{"formula": "YNi4Sn", "sg": "P6/mmm", "xc": "r²SCAN", "volume [Å³ per atom]": 15}
{"formula": "KPt4As", "sg": "Cmcm", "xc": "r²SCAN", "volume [Å³ per atom]": 20}
{"formula": "rhombohedral ScCrN2", "sg": "#166", "xc": "r2SCAN+rVV10", "volume [Å³ per atom]": 10}
{"formula": "scheelite-type KTcO4", "xc": "r²SCAN", "volume [Å³ per atom]": 17, "measured": "volume 16.99 Å³/atom (diffraction)"}
{"formula": "monoclinic MgIn2Se4", "sg": "#12", "xc": "r2SCAN+rVV10", "volume [Å³ per atom]": 27}
{"formula": "tetragonal CsBaPaO4", "sg": "#107", "xc": "PBEsol", "volume [Å³ per atom]": 19}
{"formula": "TiMn", "sg": "Pm-3m", "xc": "r²SCAN", "volume [Å³ per atom]": 14}
{"formula": "cubic Li3Si", "sg": "#225", "xc": "PBE", "volume [Å³ per atom]": 14}